Simulation summary

Q: What does PBEsol give for SrNiMnGe₂ (space group I4̄m2)?
A: The mean atomic volume is 17.9 Å³/atom.

Task: estimate the rev-vdW-DF2 result for SiNH6F (space group R3m).
Answer: onset of the high-absorption region (α ≥ 10/μm) 6.443 eV, power reflection coefficient at 589 nm 5.372 %, refractive index at a wavelength of 589 nm 1.603, extinction coefficient at 589 nm 0.000, refractive index at a wavelength of 193 nm 2.082 and extinction coefficient at 193 nm 0.145

Task: estimate the r²SCAN result for MnIrCoSn (space group F4̄3m).
Answer: θD from the mean sound velocity 334.3 K

Q: What does SevenNet-l3i5 (machine-learned potential) give for TiMoIr₂Co₄ (space group Cmmm)?
A: The isotropic shear modulus μ (Hill approximation) is 72.79 GPa, the aggregate Young's modulus Y (VRH) is 193.9 GPa, the Poisson's ratio (Voigt–Reuss–Hill average) is 0.332, the polycrystalline longitudinal elastic wave velocity vl is 4.821 km s⁻¹, the transverse wave speed cT in a polycrystalline solid is 2.417 km s⁻¹ and the θD from the mean sound velocity is 345.7 K.

Q: What does r2SCAN+rVV10 give for SrGe₂P₂ (space group R3̄m) (uniaxial strain ε = +1.5% along [0001])?
A: The length of lattice vector a is 3.867 Å, the c-axis length is 25.53 Å, the ρ_calc is 4.443 g cm⁻³, the average distance from each atom to its closest neighbor is 2.619 Å, the shortest center-to-vertex distance in the Ge coordination polyhedron is 2.513 Å and the maximum distance from Ge to its first-shell neighbors is 2.513 Å.

Q: What does r2SCAN+D3(BJ) give for TiSn2S4Se2 (space group P-3m1) (on the lattice of HfSn2S4Se2)?
A: The average distance from each atom to its closest neighbor is 2.575 Å and the mean distance between the titanium site and the 6 closest atoms is 2.492 Å.

Task: estimate the PBEsol result for Au₂CuSn (space group P4/mmm).
Answer: single-crystal elastic constant C13 117.3 GPa, single-crystal elastic constant C33 158.1 GPa, single-crystal elastic constant C44 17.44 GPa, Poisson's ratio (Voigt–Reuss–Hill average) 0.433, polycrystalline longitudinal elastic wave velocity vl 3.314 km s⁻¹ and transverse wave speed cT in a polycrystalline solid 1.142 km s⁻¹

Task: estimate the TASK result for ScCuPb (space group P6̄2m) ((101̄0)-plane biaxial strain: +1.6%, cell clamped out of plane).
Answer: computed bandgap 0.00 eV

Task: estimate the HSE06 result for InVO4 (space group Cmcm) (+3% biaxial strain in the (001) plane).
Answer: mean atomic volume 14.1 Å³/atom
Experiment gives unstrained InVO4 (Cmcm) a volume of 13.53 Å³/atom (diffraction).

Task: estimate the rev-vdW-DF2 result for InGeTe₃ (space group R3̄) (biaxially strained by -1.5% in the (0001) plane).
Answer: mean atomic volume 31.2 Å³/atom

Task: estimate the vdW-DF-C09 result for YRu₃AlSb (space group P6̄m2).
Answer: magnetic moment per atom 0.06 Bohr magnetons per atom

Task: estimate the vdW-DF3-opt2 result for NaAu₃ZrTe₄ (space group Imm2) (remark: doubtful: the gap is so narrow that the bands may be inverted).
Answer: electron effective mass 0.09 m₀

Q: What does PBEsol give for Tl₂LiAgBr₂Cl₂ (space group Pmm2)?
A: The extinction coefficient at 193 nm is 1.328.

Q: What does MEAM (force field) give for Mn₂Fe₅Co (space group P3m1)?
A: The mean atomic volume is 11.8 Å³/atom.

Q: What does PBEsol+SOC give for BaYCo₂O₅ (space group P4/mmm) (ferromagnetic (001) sheets with alternating magnetization)?
A: The magnetic moment per atom is 0.00 Bohr magnetons per atom.

Task: estimate the HSE06 result for LaY₂RhPd₂Al₃ (space group Amm2).
Answer: computed bandgap 0.00 eV

Task: estimate the r²SCAN result for In₄GaP₄Bi (space group R3m).
Answer: ρ_calc 5.331 g cm⁻³, average distance from each atom to its closest neighbor 2.532 Å, length of lattice vector a 4.234 Å, c-axis length 51.87 Å and mean distance between the phosphorus site and the 4 closest atoms 2.562 Å

Task: estimate the PET-MAD-S 1.6 (machine-learned potential) result for Tl5HF4 (space group C2/m).
Answer: isotropic shear modulus μ (Hill approximation) 8.11 GPa, aggregate Young's modulus Y (VRH) 22.46 GPa, Poisson's ratio (Voigt–Reuss–Hill average) 0.385, polycrystalline longitudinal elastic wave velocity vl 2.236 km s⁻¹, transverse wave speed cT in a polycrystalline solid 0.968 km s⁻¹ and θD from the mean sound velocity 117.8 K

Task: estimate the PBEsol result for a sheet of SnTiS2Se2.
Answer: electron work function 5.84 eV

Task: estimate the v2-sregTM result for V₂CSb (space group P6₃/mmc) (biaxially strained by +3% in the (0001) plane).
Answer: density of states N(E) averaged over approximately EF ± 0.2 eV 0.956 states/eV per atom

Task: estimate the LDA result for HgGaBr4 (space group P-1).
Answer: electron effective mass 0.91 m₀

Task: estimate the HSE06 result for CdCr₂GeO₆ (space group R3).
Answer: electron effective mass 1.41 m₀

Task: estimate the MACE-MPA-0 (machine-learned potential) result for Ba₂TiPbO₆ (space group P4/mmm).
Answer: lowest optical-branch frequency at the BZ center (negative for an imaginary mode) -303.0 cm⁻¹

Task: estimate the r²SCAN result for GdZn2Ge2 (space group I4/mmm).
Answer: density of states N(E) averaged over approximately EF ± 0.2 eV 0.304 states/eV per atom, electron spin polarization in an energy window around EF -4.38 % and maximum local spin moment 6.818 μB